Simulation summary

Formula; Symmetry; Case; Functional; Result; measured
cubic BaZrO3; Pm-3m; -; PBEsol; ⟨ε∞⟩ 4.918; electronic permittivity = 4
Ga₄AlP₂As₃; R3m; under biaxial strain of -0.5% in the (0001) plane; PET-OMAD-S (machine-learned potential); "ΔE vs. the undeformed cell 0.547 meV per atom; mean biaxial stress (tension positive) -0.813 GPa"; -
Ni3Fe; I4/mmm; +2.4% biaxial strain in the (001) plane; CHGNet 0.3.0 (machine-learned potential); volume 11.1 A^3/atom; unstrained Ni3Fe (Pm-3m): volume = 11.14 Å³/atom (diffraction)
NiBr₂; R3̄m; -; LDA; volume 21.5 A^3/atom; volume = 24.21 Å³/atom (diffraction)
CdHgCa₂S₄; P3m1; -; MACE-MPA-0 (machine-learned potential); volume 29.2 A^3/atom; -
CsLaSn₂S₆; P4/mmm; -; WC; DOS within ~0.2 eV of EF 0.191 states/eV per atom; -
GeSb₂S₄; -; sheet; SCAN; theoretical direct gap Eg,dir 0.496 eV; -
KPt2S3; R-3m; -; GW (G0W0 from PBEsol); theoretical band-gap energy 1.99 eV; -